| formula | symmetry | case | functional | remark | theoretical band gap [eV] | experiment |
|---|---|---|---|---|---|---|
| GaAl2P2As | Imm2, #44 | - | PBE0@PBE | - | 2.75 | - |
| InGaAs2 | P3m1 | - | B3LYP | doubtful: the run may have ended in a false, metastable or unconverged electronic or spin state | 0.56 | Ga0.5In0.5As (alloy, F-43m): band gap 0.81 eV |
| Ge5Sn3 | P3m1, #156 | -3.6% [0001] uniaxial strain, lateral dimensions fixed | PBE0 | doubtful: the step to a band edge, which was taken from another method's bands, may not hold here | 0.46 | - |
| Ti3SiO8 | Cmmm, #65 | - | HSE06 | - | 3.11 | - |
| GeSiO4 | Cmmm, #65 | 6 GPa | GW (G₀W₀@PBE) | - | 5.45 | - |
| Sc3InAl2N6 | P3m1, #156 | 8 GPa | GW (G₀W₀@PBE) | - | 1.41 | - |
| Sn4S5Se3 | P3m1 | - | PBE+D3(BJ) | - | 0.32 | SnS1.25Se0.75 (alloy, P-3m1): optical gap 1.71 eV (300 K, piezoreflectance) |
| wurtzite indium antimonide | - | +2% biaxial strain parallel to (0001) | HSEsol | - | 0.00 | unstrained InSb (zinc blende, F-43m): band gap 0.23 eV (literature experimental data extrapolated to 0 K) |
| LaCu2InO4 | C2/m, #12 | - | HSE03 | - | 2.07 | - |
| TaS2 (tantalum disulfide) | - | ultrathin sheet, -2.4% equibiaxial in-plane strain | PBEsol | - | 0.00 | - |
| Fe9Ga2Si | I4/mmm, #139 | - | vdW-DF-cx | - | 0.00 | - |
| ZrTiO4 | Pmn21 | -0.5% biaxial strain in the (001) plane | PBE | - | 2.14 | unstrained ZrTiO4 (alloy, Pbcn): band gap 3.65 eV (diffuse reflectance at room temperature) |
| TaMoCSi | R3m, #160 | +1.6% biaxial strain parallel to (0001) | WC | - | 0.00 | - |
| Li2MgPb | P63/mmc | - | RPBE+SOC | - | 0.00 | - |
| Bi2ScAlO6 | P4/mmm, #123 | - | PBEsol | - | 0.74 | - |
| NaSnP | P63mc | +2% biaxial strain in the (10-10) plane | GW (G₀W₀@PBE) | - | 0.91 | unstrained NaSnP (P63mc): band gap 0.95 eV (powder, diffuse reflectance) |
| Zn2SeTe | P3m1, #156 | uniaxial strain ε = -3.6% along [0001] | HSE06@PBE | - | 1.47 | unstrained ZnSe0.5Te0.5 (alloy, F-43m): band gap 2.12 eV |
| MnCdTe2 | R3m, #160 | 2 GPa | PBEsol | not the ground state | 0.00 | MnCdTe2 (alloy, F-43m) at ambient pressure: band gap 2.2 eV (293 K, optical absorption edge) |
| IrCoNi2Si4 | Pm | +1.2% biaxial strain in the (001) plane | PBE | - | 0.00 | - |
| L12 Pt3In | Pm-3m | -1.6% biaxial strain in the (111) plane | PBEsol | - | 0.00 | unstrained Pt3In (Cu3Au type, Pm-3m): band gap 0 eV (a metal, no gap) |
| zincblende cadmium oxide | - | +0.75% biaxial strain parallel to (001) | LAK | - | 0.16 | CdO (Fm-3m): optical gap 2.3 eV (undoped) |
| Ba2BiTaO6 | R-3 | -1% biaxial strain in the (0001) plane | PBE | - | 2.53 | Ba2BiTaO6 (R-3): band gap 3.2 eV (film, 40 nm, optical absorption) |
| SbVS4 | P-6m2 | no spin | LDA | - | 0.00 | - |
| CdSn2O3 | - | sheet, on the lattice of MgSn2O3 | HSE06 | - | 2.08 | - |